First-principles data

Ir3Ni4 (space group Imm2)
functional: GGA-PBEsol
DOS within ~0.2 eV of EF: 1.520 states/eV per atom
spin polarisation near the Fermi level: -2.28 %
maximum site-projected spin moment: 0.085 μ_B

Ti6C3S2 (space group C2/m)
functional: HSE
DOS within ~0.4 eV of EF: 0.361 states/eV per atom

In2Ni5Co (space group I4/mmm)
functional: GGA-PBEsol
E_form: 0.0 eV/atom

C5FeO5 (space group C2/c), -1% biaxial strain in the (001) plane
functional: vdW-DF-cx
computed Eg^dir: 3.684 eV

C10H6S2 (space group P-1)
functional: HSE06+D3
volume: 12 Å³/atom
expt.: volume 11.80 Å³/atom (298 K, diffraction)

C12H16CdN2Se8 (space group C2/m)
functional: r2SCAN+D3(BJ)
theoretical density: 2.653 g/cm3
average nearest-neighbor distance ⟨dNN⟩: 1.367 Å
unit-cell edge length a: 17.46 Å
cell length b: 8.095 Å
c-axis length: 9.626 Å
interaxial angle β in the conventional cell: 120.9 degrees

AuTa4C2As (space group P-6m2), -1.6% biaxial strain in the (0001) plane
functional: r²SCAN
total energy per atom referenced to zero strain: 8.695 meV per atom
mean in-plane stress σ∥ (positive = tensile): -5.220 GPa

Al4Ni3Co (space group Pmmm)
functional: LDA
DOS within ~0.2 eV of EF: 0.483 states/eV per atom